r²SCAN+D3(BJ) run on TaPtS3Se [Pm] finished: lattice constant a = 5.728 Å, lattice constant b = 3.477 Å, lattice constant c = 5.914 Å, density = 7.772 g/cm³, mean distance to the nearest neighbour = 2.421 Å, mean distance from Ta to its 8 nearest neighbours = 2.638 Å
r2SCAN run on Cu3AsSe3S [R3m] finished: lattice constant a = 7.777 Å, lattice constant c = 9.439 Å, density = 5.386 g/cm³, mean distance to the nearest neighbour = 2.317 Å, shortest distance from Cu to its first shell of neighbours = 2.252 Å, longest distance from Cu to its first shell of neighbours = 2.392 Å
r2SCAN run on C40 tungsten silicide finished: lattice constant a = 4.580 Å, lattice constant c = 6.609 Å, density = 9.960 g/cm³, mean distance to the nearest neighbour = 2.563 Å, shortest distance from W to its first shell of neighbours = 2.576 Å, longest distance from W to its first shell of neighbours = 2.669 Å; vs measured: a = 4.614, c = 6.414 Å (CrSi2 type, hexagonal, 300 K), density = 10.12 g/cm³ (CrSi2 type (C40), X-ray density)
r2SCAN run on CaMgSe2 [R-3m] finished: lattice constant a = 4.034 Å, lattice constant c = 19.77 Å, density = 3.975 g/cm³, mean distance to the nearest neighbour = 2.815 Å
r2SCAN run on Si2CGe [Fmm2], -0.8% uniaxial strain parallel to [001] finished: lattice constant a = 3.498 Å, lattice constant b = 8.869 Å, lattice constant c = 8.400 Å, density = 3.589 g/cm³, mean distance to the nearest neighbour = 1.955 Å, shortest distance from Si to its first shell of neighbours = 1.923 Å
r2SCAN run on Ba4P2IBr [P2/m] finished: lattice constant a = 8.195 Å, lattice constant b = 4.732 Å, lattice constant c = 8.565 Å, density = 4.316 g/cm³, mean distance to the nearest neighbour = 3.299 Å, β of the conventional cell = 108.6 °
r²SCAN+rVV10 run on AlBN2 [Pc], +1% uniaxial strain parallel to [001] finished: lattice constant a = 3.115 Å, lattice constant b = 5.556 Å, lattice constant c = 4.796 Å, density = 3.045 g/cm³, mean distance to the nearest neighbour = 1.569 Å, shortest distance from Al to its first shell of neighbours = 1.837 Å
r2SCAN run on lithium gallium oxide (LiGaO2) [I-42d] finished: lattice constant a = 4.450 Å, lattice constant c = 8.656 Å, density = 4.211 g/cm³, mean distance to the nearest neighbour = 1.881 Å; vs measured: LiGaO2 (orthorhombic, Pna21): density = 4.17 g/cm³ (single crystal)
r2SCAN run on molybdenum diarsenide (MoAs2) [C2/m], -0.8% equibiaxial strain in (001) finished: lattice constant a = 8.997 Å, lattice constant b = 3.299 Å, lattice constant c = 7.759 Å, density = 8.113 g/cm³, mean distance to the nearest neighbour = 2.530 Å, shortest distance from As to its first shell of neighbours = 2.420 Å; vs measured: MoAs2 (monoclinic OsGe2-type, C2/m): a = 9.062, b = 3.296, c = 7.715 Å (C12/m1 setting, powder XRD, on the paper's own axes)
r2SCAN run on orthorhombic MgSiN2 [Pna21], +1.5% biaxial strain in the (100) plane finished: lattice constant a = 5.220 Å, lattice constant b = 6.550 Å, lattice constant c = 5.060 Å, density = 3.087 g/cm³, mean distance to the nearest neighbour = 1.832 Å, shortest distance from Mg to its first shell of neighbours = 2.081 Å; vs measured: MgSiN2 (Pna21): a = 5.271, b = 6.469, c = 4.984 Å (10 K, time-of-flight neutron powder diffraction, on the paper's own axes); unstrained MgSiN2 (Pna21): density = 3140 kg/m³, or 3.14 g/cm³ (ceramic, 300 K)
r2SCAN run on MgYScHfO6 [R3] finished: lattice constant a = 5.439 Å, lattice constant c = 14.22 Å, density = 5.917 g/cm³, mean distance to the nearest neighbour = 2.070 Å, shortest distance from Hf to its first shell of neighbours = 2.038 Å, longest distance from Hf to its first shell of neighbours = 2.153 Å
r2SCAN run on Ba2CN2BrI [Cm] finished: lattice constant a = 10.40 Å, lattice constant b = 4.714 Å, lattice constant c = 8.407 Å, density = 4.221 g/cm³, mean distance to the nearest neighbour = 2.293 Å, β of the conventional cell = 95.43 °
r2SCAN run on fluorite-type PtSn2, +1% equibiaxial strain in (111) finished: lattice constant a = 6.503 Å, density = 10.45 g/cm³, mean distance to the nearest neighbour = 2.790 Å, shortest distance from Pt to its first shell of neighbours = 2.790 Å, longest distance from Pt to its first shell of neighbours = 2.825 Å, strain normal to the (111) plane = -1.139 %; vs measured: unstrained PtSn2 (Fm-3m): a = 6.433 Å
HSE06 run on LiSc2TaO6 [R3], +2.25% equibiaxial strain in (0001) finished: lattice constant a = 5.395 Å, lattice constant c = 14.22 Å, density = 5.195 g/cm³, mean distance to the nearest neighbour = 2.019 Å, shortest distance from Ta to its first shell of neighbours = 1.934 Å, longest distance from Ta to its first shell of neighbours = 2.069 Å
r2SCAN run on IrRhZnGa [F-43m] finished: lattice constant a = 5.997 Å, density = 13.25 g/cm³, mean distance to the nearest neighbour = 2.597 Å
HSE06 run on Li2SrCaSb2 [P-3m1] finished: lattice constant a = 4.755 Å, lattice constant c = 8.034 Å, density = 4.066 g/cm³, mean distance to the nearest neighbour = 2.949 Å
HSE06 run on 2-manganese tetraphosphide [P-1] finished: lattice constant a = 5.070 Å, lattice constant b = 5.782 Å, lattice constant c = 5.813 Å, density = 4.166 g/cm³, mean distance to the nearest neighbour = 2.197 Å, shortest distance from P to its first shell of neighbours = 2.171 Å; vs measured: a = 5.861, b = 5.104, c = 5.836 Å (diffraction, on the paper's own axes), density = 4.065 g/cm³ (triclinic 2-layer (2L), 298 K, X-ray density)
r2SCAN run on tin(IV) sulfide (SnS2) [I-42d] finished: lattice constant a = 5.897 Å, lattice constant c = 9.933 Å, density = 3.515 g/cm³, mean distance to the nearest neighbour = 2.409 Å, mean distance from Sn to its 4 nearest neighbours = 2.409 Å; vs measured: SnS2 (α): density = 4.5 g/cm³
rVV10 run on Te4Sb3AsCl4 [Cm], -2% biaxial strain in the (001) plane finished: lattice constant a = 12.39 Å, lattice constant b = 8.188 Å, lattice constant c = 9.383 Å, density = 4.886 g/cm³, mean distance to the nearest neighbour = 2.815 Å, shortest distance from Te to its first shell of neighbours = 2.746 Å
r2SCAN run on In2CO [I-42d] finished: lattice constant a = 5.008 Å, lattice constant c = 10.45 Å, density = 6.528 g/cm³, mean distance to the nearest neighbour = 2.181 Å
HSE06 run on SnSTe [I2_12_12_1], -3% uniaxial strain parallel to [100] finished: lattice constant a = 5.920 Å, lattice constant b = 6.642 Å, lattice constant c = 10.76 Å, density = 4.369 g/cm³, mean distance to the nearest neighbour = 2.530 Å, shortest distance from Te to its first shell of neighbours = 2.743 Å
r2SCAN run on yttrium vanadate (YVO4) [I4_1/amd], P = 6 GPa finished: lattice constant a = 7.024 Å, lattice constant c = 6.239 Å, density = 4.398 g/cm³, mean distance to the nearest neighbour = 1.793 Å, shortest distance from V to its first shell of neighbours = 1.701 Å, longest distance from V to its first shell of neighbours = 1.701 Å; vs measured: YVO4 (I41/amd) at ambient pressure: density = 4.22 g/cm³ (298 K); YVO4 (zircon, I41/amd) at ambient pressure: a = 7.118, c = 6.289 Å (293 K, diffraction)
HSE06 run on Bi2Ti4O11 [C2/m], -1% uniaxial strain along [010] finished: lattice constant a = 14.77 Å, lattice constant b = 3.723 Å, lattice constant c = 10.20 Å, density = 6.336 g/cm³, mean distance to the nearest neighbour = 1.931 Å, shortest distance from Ti to its first shell of neighbours = 1.782 Å; vs measured: unstrained Bi2Ti4O11 (C2/c): density = 6.1 g/cm³ (single crystal, pycnometric)
r2SCAN run on AgPbTeF [P4/nmm], P = 3 GPa finished: lattice constant a = 4.223 Å, lattice constant c = 9.688 Å, density = 8.875 g/cm³, mean distance to the nearest neighbour = 2.712 Å, shortest distance from F to its first shell of neighbours = 2.546 Å, longest distance from F to its first shell of neighbours = 2.546 Å